Calculated properties

Within MACE-MPA-0 (machine-learned potential), InAl3N2P2 (space group No. 156) is found to have a VRH shear modulus G of 40.05 GPa, a Hill-averaged Young's modulus of 105.9 GPa, a C11 of 140.3 GPa, a C12 of 65.25 GPa, a C13 of 72.33 GPa and a C33 of 207.3 GPa.
Within r2SCAN50, cadmium hafnate (CdHfO3) (space group No. 148) is found to have a theoretical bandgap of 7.92 eV.
rock-salt silver chloride (space group No. 225) was studied in DFT-r2SCAN, where its K_0 equals 51 GPa. Measurements on it find a bulk modulus of 44.2 GPa (single crystal, 298 K, from single-crystal elastic constants).
LaPdZnGe2 (space group No. 119) was studied in DFT-HSE06, where its D(E) averaged from about 0.2 eV below to about 0.2 eV above E_F equals 0.189 states/eV per atom.
Within DFT (LDA), YRhC2 (space group Amm2) (+2% uniaxial strain along [010], other dimensions held) (remark: doubtful) is found to have an average electron speed at the Fermi level of 3.495 10⁵ m/s.
Within DFT-PBEsol, Ti6MoW3Al2 (space group No. 107) is found to have a cell volume per atom of 15.7 Å³/atom.
η-AuSn4 (space group Ccce) was studied in SevenNet-0 (machine-learned potential), where its cell volume per atom equals 26.5 Å³/atom. In experiments on AuSn4 (Aea2), the volume is 24.84 Å³/atom (diffraction).
Within DFT-r2SCAN, Y2PtAl (space group No. 38) is found to have a unit cell dimension a of 4.340 Å, a lattice parameter b of 3.926 Å, a cell parameter along the c axis of 11.01 Å, a ρ of 7.081 g/cc, a mean distance to the closest neighbouring atom of 2.848 Å and a mean Al–neighbor distance (2 nearest neighbors) of 2.655 Å.
Cu2GeSe2Te (space group No. 44) was studied in GAM, where its ΔE_f equals -0.11 eV/atom.
Within HSE12, Ag2CdSiSSe3 (space group No. 8) (+1% biaxial strain in the (001) plane) (remark: without LO-TO splitting) is found to have a highest phonon wavenumber at q = 0 (without LO–TO splitting) of 483 cm⁻¹.
Rb5AuI4 (space group No. 139) (+1.5% biaxial strain in the (001) plane, other dimensions held) was studied in DFT-HSE06, where its theoretical minimum direct band gap equals 3.532 eV.
Within DFT-PBEsol, Sr3InO (space group Pm-3m) (on the lattice of Ba3InO) is found to have a D(E) averaged from about 0.2 eV below to about 0.2 eV above E_F of 0.864 states/eV per atom, a polarization-averaged intraband plasma energy of 2.898 eV and a ρ × λ (directional average) of 22.37 10⁻¹⁶ Ω m².
Within DFT-PBEsol, HgAlTlSnBr4 (space group No. 8) (remark: doubtful) is found to have an electron band mass of 0.37 m0.
MgPb2SSe2 (space group No. 36) (on the lattice of MgHg2SSe2) was studied in HISS, where its theoretical minimum direct band gap equals 0.892 eV.
Within BLYP, Hf4AuZn (space group No. 65) is found to have a theoretical bandgap of 0.00 eV.
Within MS-B86bl, hexagonal Pd2Ge is found to have a theoretical bandgap of 0.00 eV.